{"compound": "BaIrPdO6", "space_group": "P312", "system": "-2.4% biaxial strain in the (0001) plane", "method": "DFT (r2SCAN)", "net spin moment [Bohr magnetons per atom]": 0.33}
{"compound": "Mn2BiS", "space_group": "C2/m", "method": "DFT (PBEsol)", "net spin moment [Bohr magnetons per atom]": 1.65}
{"compound": "Mn3Al2Sn", "space_group": "P-3m1", "method": "hybrid DFT (HSE06)", "remark": "doubtful: it relaxed to a cell whose proportions differ from the given one's by over 8%", "net spin moment [Bohr magnetons per atom]": 2.00}
{"compound": "antiperovskite Co3InN", "method": "AM05+U", "net spin moment [Bohr magnetons per atom]": 0.47}
{"compound": "Cs2CoCl4F2", "space_group": "I4/mmm", "method": "WC", "net spin moment [Bohr magnetons per atom]": 0.11}
{"compound": "MoSi5Sn6", "space_group": "P3m1", "method": "PBEsol+SOC", "net spin moment [Bohr magnetons per atom]": 0.17}
{"compound": "Co4Mn3Fe", "space_group": "Im-3m", "method": "PBEsol+SOC", "net spin moment [Bohr magnetons per atom]": 2.12}
{"compound": "tetragonal Rh2CoSb", "method": "DFT (r2SCAN)", "net spin moment [Bohr magnetons per atom]": 0.55, "experiment": "saturation moment per atom 0.65 μB (tetragonal D0_22 Heusler, single crystal, 2 K, magnetometry)"}
{"compound": "Mn2RhB2", "space_group": "Cmmm", "system": "+3% shear strain between [010] and [001]", "method": "DFT (PBEsol)", "net spin moment [Bohr magnetons per atom]": 0.76}
{"compound": "FeTe", "space_group": "P6_3/mmc", "method": "MS-PBEl", "net spin moment [Bohr magnetons per atom]": 0.81}
{"compound": "NiC2N2SeS", "space_group": "Cm", "system": "+1.5% uniaxial strain along [010]", "method": "TASK", "net spin moment [Bohr magnetons per atom]": 0.29}
{"compound": "FeMn4Ge3", "space_group": "P4/mmm", "method": "DFT (r2SCAN)", "net spin moment [Bohr magnetons per atom]": 2.00, "experiment": "Mn0.8Fe0.2Ge0.6 (alloy, P63/mcm): saturation moment per atom 1.469 μB (saturation moment per metal atom)"}